compound; symmetry; case; experiment; method; result
KNa₂Ni₃O₆; C2/m, no. 12; double counting: following, kelvin: 600; -; PBEsol+DMFT at 600 K, paramagnetic; "PM-phase electronic gap within DMFT 0.2 eV; maximum persistent local moment μ_loc (one Cartesian component, paramagnetic DMFT) 1.0 Bohr magnetons; highest DMFT-calculated instantaneous local moment along the quantization axis 1.36 Bohr magnetons"
Zn₂Cr₃O₈; R3̄m, no. 166; double counting: following, kelvin: 600; -; PBEsol+DMFT at 600 K, paramagnetic; "PM-phase electronic gap within DMFT 0.4 eV; maximum persistent local moment μ_loc (one Cartesian component, paramagnetic DMFT) 2.0 Bohr magnetons; highest DMFT-calculated instantaneous local moment along the quantization axis 2.36 Bohr magnetons"
La2NiTcO6; P21/c; double counting: following, kelvin: 600; -; PBEsol+DMFT at 600 K, paramagnetic; "PM-phase electronic gap within DMFT 1.3 eV; highest DMFT-calculated instantaneous local moment along the quantization axis 2.85 Bohr magnetons"
O3-NaCrO₂; -; double counting: following, kelvin: 600; -; PBEsol+DMFT at 600 K, paramagnetic; "PM-phase electronic gap within DMFT 2.8 eV; maximum persistent local moment μ_loc (one Cartesian component, paramagnetic DMFT) 2.9 Bohr magnetons; highest DMFT-calculated instantaneous local moment along the quantization axis 3.06 Bohr magnetons"
Sr₂MgMn₂As₂O₂; I4/mmm, no. 139; double counting: following, kelvin: 600; -; PBEsol+DMFT at 600 K, paramagnetic; "PM-phase electronic gap within DMFT 1.1 eV; maximum persistent local moment μ_loc (one Cartesian component, paramagnetic DMFT) 4.5 Bohr magnetons; highest DMFT-calculated instantaneous local moment along the quantization axis 4.60 Bohr magnetons"
Mn₂O(SO₄); I4₁/amd, no. 141; double counting: following, kelvin: 600; -; PBEsol+DMFT at 600 K, paramagnetic; "PM-phase electronic gap within DMFT 4.2 eV; maximum persistent local moment μ_loc (one Cartesian component, paramagnetic DMFT) 4.9 Bohr magnetons; highest DMFT-calculated instantaneous local moment along the quantization axis 4.87 Bohr magnetons"
MnNbBr₆; R3̄, no. 148; double counting: following, kelvin: 600; -; PBEsol+DMFT at 600 K, paramagnetic; "PM-phase electronic gap within DMFT 0.0 eV; maximum persistent local moment μ_loc (one Cartesian component, paramagnetic DMFT) 4.8 Bohr magnetons; highest DMFT-calculated instantaneous local moment along the quantization axis 4.84 Bohr magnetons"
Cs2MnTiBr6; P4/mmm; double counting: following, kelvin: 600; -; PBEsol+DMFT at 600 K, paramagnetic; "PM-phase electronic gap within DMFT 1.2 eV; maximum persistent local moment μ_loc (one Cartesian component, paramagnetic DMFT) 4.9 Bohr magnetons; highest DMFT-calculated instantaneous local moment along the quantization axis 4.87 Bohr magnetons"
LiMnCrO3; C2; double counting: following, kelvin: 600; -; PBEsol+DMFT at 600 K, paramagnetic; "PM-phase electronic gap within DMFT 3.1 eV; maximum persistent local moment μ_loc (one Cartesian component, paramagnetic DMFT) 4.8 Bohr magnetons; highest DMFT-calculated instantaneous local moment along the quantization axis 4.83 Bohr magnetons"
Mg2MnO3; P-3m1; double counting: following, kelvin: 600; -; PBEsol+DMFT at 600 K, paramagnetic; "PM-phase electronic gap within DMFT 4.5 eV; maximum persistent local moment μ_loc (one Cartesian component, paramagnetic DMFT) 4.8 Bohr magnetons; highest DMFT-calculated instantaneous local moment along the quantization axis 4.85 Bohr magnetons"
ZnAl4TcSe8; P-4; double counting: following, kelvin: 600; -; PBEsol+DMFT at 600 K, paramagnetic; "PM-phase electronic gap within DMFT 1.6 eV; maximum persistent local moment μ_loc (one Cartesian component, paramagnetic DMFT) 4.4 Bohr magnetons; highest DMFT-calculated instantaneous local moment along the quantization axis 4.47 Bohr magnetons"
CrPS₃; C2/m, no. 12; double counting: following, kelvin: 600; -; PBEsol+DMFT at 600 K, paramagnetic; "PM-phase electronic gap within DMFT 0.6 eV; maximum persistent local moment μ_loc (one Cartesian component, paramagnetic DMFT) 3.9 Bohr magnetons; highest DMFT-calculated instantaneous local moment along the quantization axis 4.01 Bohr magnetons"
VCl3; P63/mcm; double counting: following, kelvin: 600; VCl3 (R-3): band gap 2.08 eV (film, 1 layer, 4.3 K, scanning tunnelling spectroscopy); PBEsol+DMFT at 600 K, paramagnetic; "PM-phase electronic gap within DMFT 0.0 eV; maximum persistent local moment μ_loc (one Cartesian component, paramagnetic DMFT) 1.9 Bohr magnetons; highest DMFT-calculated instantaneous local moment along the quantization axis 2.21 Bohr magnetons"
1T-Li₂MnO₂; -; double counting: following, kelvin: 600; -; PBEsol+DMFT at 600 K, paramagnetic; "PM-phase electronic gap within DMFT 4.9 eV; maximum persistent local moment μ_loc (one Cartesian component, paramagnetic DMFT) 4.9 Bohr magnetons; highest DMFT-calculated instantaneous local moment along the quantization axis 4.87 Bohr magnetons"
Na₂FeO₃; C2, no. 5; double counting: following, kelvin: 600; -; PBEsol+DMFT at 600 K, paramagnetic; "PM-phase electronic gap within DMFT 1.3 eV; maximum persistent local moment μ_loc (one Cartesian component, paramagnetic DMFT) 4.6 Bohr magnetons; highest DMFT-calculated instantaneous local moment along the quantization axis 4.65 Bohr magnetons"
SrCoGe₂O₆; R3, no. 146; double counting: following, kelvin: 600; -; PBEsol+DMFT at 600 K, paramagnetic; "PM-phase electronic gap within DMFT 4.1 eV; maximum persistent local moment μ_loc (one Cartesian component, paramagnetic DMFT) 2.9 Bohr magnetons; highest DMFT-calculated instantaneous local moment along the quantization axis 2.90 Bohr magnetons"
TlVCl₃; P6₃/mmc, no. 194; double counting: following, kelvin: 600; -; PBEsol+DMFT at 600 K, paramagnetic; "PM-phase electronic gap within DMFT 2.3 eV; maximum persistent local moment μ_loc (one Cartesian component, paramagnetic DMFT) 2.9 Bohr magnetons; highest DMFT-calculated instantaneous local moment along the quantization axis 3.01 Bohr magnetons"
BeMnSiO₄; I4̄, no. 82; double counting: following, kelvin: 600; -; PBEsol+DMFT at 600 K, paramagnetic; "PM-phase electronic gap within DMFT 5.4 eV; maximum persistent local moment μ_loc (one Cartesian component, paramagnetic DMFT) 4.9 Bohr magnetons; highest DMFT-calculated instantaneous local moment along the quantization axis 4.87 Bohr magnetons"
CrSeCl; P3m1, no. 156; double counting: following, kelvin: 600; -; PBEsol+DMFT at 600 K, paramagnetic; "PM-phase electronic gap within DMFT 1.4 eV; maximum persistent local moment μ_loc (one Cartesian component, paramagnetic DMFT) 3.2 Bohr magnetons; highest DMFT-calculated instantaneous local moment along the quantization axis 3.44 Bohr magnetons"
CsCrSe2; R-3m; double counting: following, kelvin: 600; -; PBEsol+DMFT at 600 K, paramagnetic; "PM-phase electronic gap within DMFT 1.4 eV; maximum persistent local moment μ_loc (one Cartesian component, paramagnetic DMFT) 3.3 Bohr magnetons; highest DMFT-calculated instantaneous local moment along the quantization axis 3.46 Bohr magnetons"
KAgCoTe₂; Cccm, no. 66; double counting: following, kelvin: 600; -; PBEsol+DMFT at 600 K, paramagnetic; "PM-phase electronic gap within DMFT 1.6 eV; maximum persistent local moment μ_loc (one Cartesian component, paramagnetic DMFT) 2.8 Bohr magnetons; highest DMFT-calculated instantaneous local moment along the quantization axis 2.84 Bohr magnetons"
clinopyroxene NaGe₂VO₆; -; double counting: following, kelvin: 600; -; PBEsol+DMFT at 600 K, paramagnetic; "PM-phase electronic gap within DMFT 1.6 eV; maximum persistent local moment μ_loc (one Cartesian component, paramagnetic DMFT) 2.0 Bohr magnetons; highest DMFT-calculated instantaneous local moment along the quantization axis 2.15 Bohr magnetons"
magnesiochromite (MgCr₂O₄); -; double counting: following, kelvin: 600; MgCr2O4 (Fd-3m): band gap 3.1 eV (nanostructure); PBEsol+DMFT at 600 K, paramagnetic; "PM-phase electronic gap within DMFT 3.0 eV; maximum persistent local moment μ_loc (one Cartesian component, paramagnetic DMFT) 2.9 Bohr magnetons; highest DMFT-calculated instantaneous local moment along the quantization axis 3.05 Bohr magnetons"
monoclinic La₂NiMnO₆; -; double counting: following, kelvin: 600; La2NiMnO6 (monoclinic B-site ordered double perovskite, P21/c): band gap 1.42 eV (ceramic, UV-visible absorption); PBEsol+DMFT at 600 K, paramagnetic; "PM-phase electronic gap within DMFT 0.3 eV; highest DMFT-calculated instantaneous local moment along the quantization axis 3.15 Bohr magnetons"